{"formula": "Y2AuPd3", "sg": "P4mm", "case": "+1% [100] uniaxial strain", "xc": "HISS", "average volume per atom [A^3/atom]": 19.7}
{"formula": "Cs3InF6", "sg": "I4/mmm", "xc": "DFT (PBEsol)", "average volume per atom [A^3/atom]": 23.3}
{"formula": "Hf3ZrSi2Te2", "sg": "P3m1", "xc": "MACE-MPA-0 (machine-learned potential)", "average volume per atom [A^3/atom]": 21.6}
{"formula": "PSF3", "sg": "Pmn21", "case": "at 8 GPa", "xc": "HSE06+D3", "average volume per atom [A^3/atom]": 13.7}
{"formula": "BaCu2O2", "sg": "I41/amd", "case": "-1% [100] uniaxial strain", "experiment": "unstrained BaCu2O2 (I41/amd): volume = 16.48 Å³/atom (diffraction)", "xc": "r2SCAN meta-GGA", "average volume per atom [A^3/atom]": 16.4}
{"formula": "Ba2CuO2F2", "sg": "I4/mmm", "case": "at 4 gigapascals", "xc": "r2SCAN meta-GGA", "average volume per atom [A^3/atom]": 15.3}
{"formula": "V2MoSe4Te2", "sg": "P3m1", "xc": "r2SCAN+rVV10", "average volume per atom [A^3/atom]": 23.0}
{"formula": "Zr3C", "sg": "P6322", "xc": "r2SCAN meta-GGA", "average volume per atom [A^3/atom]": 19.1}
{"formula": "La2Cu4P3", "sg": "I-4m2", "xc": "vdW-DF3-opt2", "average volume per atom [A^3/atom]": 17.6}
{"formula": "Nb5Cu3", "sg": "P4/mmm", "xc": "PET-OMAD-S (machine-learned potential)", "average volume per atom [A^3/atom]": 15.3}
{"formula": "BeZn3Se2Te2", "sg": "Pmm2", "xc": "SG4", "average volume per atom [A^3/atom]": 23.5}
{"formula": "NaNbS2", "sg": "P-6m2", "case": "(0001) plane strained biaxially by -2%", "experiment": "unstrained NaNbS2 (P63/mmc): volume = 17.81 Å³/atom (diffraction)", "xc": "HSE06 hybrid DFT", "average volume per atom [A^3/atom]": 17.2}
{"formula": "EuFe5", "sg": "P6/mmm", "xc": "DFT (PBEsol)", "average volume per atom [A^3/atom]": 13.7}
{"formula": "Ru3Si", "sg": "Fm-3m", "xc": "MACE-MPA-0 (machine-learned potential)", "average volume per atom [A^3/atom]": 13.4}
{"formula": "Sn2Re2Se5Te3", "sg": "P3m1", "case": "at 6 GPa", "xc": "r2SCAN+rVV10", "average volume per atom [A^3/atom]": 22.6}
{"formula": "Ti2NiPt", "sg": "Pmm2", "case": "at 2 gigapascals", "xc": "r2SCAN+SOC", "average volume per atom [A^3/atom]": 14.3}
{"formula": "Mn3Co2IrSi6", "sg": "C2/m", "xc": "SevenNet-0 (machine-learned potential)", "average volume per atom [A^3/atom]": 11.5}
{"formula": "MnP-type ZrTe", "sg": "Pnma", "case": "at 3 GPa", "experiment": "ZrTe (Pnma) at ambient pressure: volume = 24.20 Å³/atom (293 K, diffraction)", "xc": "DFT (PBEsol)", "average volume per atom [A^3/atom]": 23.1}
{"formula": "La2Au6Tl", "sg": "P-3m1", "xc": "r2SCAN meta-GGA", "average volume per atom [A^3/atom]": 23.1}
{"formula": "Rb2LiAuH6", "sg": "I4/mmm", "case": "-1% [100] uniaxial strain", "xc": "DFT (PBEsol)", "average volume per atom [A^3/atom]": 15.2}
{"formula": "CaGa4O7", "sg": "C2/c", "case": "+0.5% [010] uniaxial strain", "experiment": "unstrained CaGa4O7 (C2/c): volume = 13.36 Å³/atom (diffraction)", "xc": "DFT (PBEsol)", "average volume per atom [A^3/atom]": 13.6}
{"formula": "carbon dioxide-I", "case": "at 3 gigapascals", "experiment": "CO2 (Pa-3) at ambient pressure: volume = 14.82 Å³/atom (150 K, diffraction)", "xc": "DFT-LDA", "average volume per atom [A^3/atom]": 11.0}
{"formula": "FePt2Mn", "sg": "Pmmm", "xc": "r2SCAN meta-GGA", "remark": "not the ground state", "average volume per atom [A^3/atom]": 14.5}
{"formula": "Ta8NiC4S8", "sg": "R-3m", "case": "(0001) plane strained biaxially by +0.5%", "xc": "DFT (PBEsol)", "average volume per atom [A^3/atom]": 14.8}